| compound | space group | system | method | remark | calculated max. energy gap near E_F [eV] | calculated energy gap between occupied and unoccupied states [eV] | lab value |
|---|---|---|---|---|---|---|---|
| triclinic Pb7S2Se2Te3 | #2 | neutral antisite Se on the Te sublattice (site 2 of 2), 28-atom simulation cell | DFT-LDA | - | 0.481 | 0.481 | - |
| orthorhombic FeNa2Br4 | #65 | - | M06-SX | doubtful: the run may have ended in a false, metastable or unconverged electronic or spin state | 4.152 | 4.152 | - |
| alpha-silicon nitride | - | - | r²SCAN+D3(BJ)-ATM | - | 5.351 | 5.351 | optical gap 5.6 eV (powder, diffuse reflectance edge) |
| rhombohedral MoLi3O3F3 | #146 | neutral O vacancy, 40-atom simulation cell | HISS | - | 3.686 | 2.372 | - |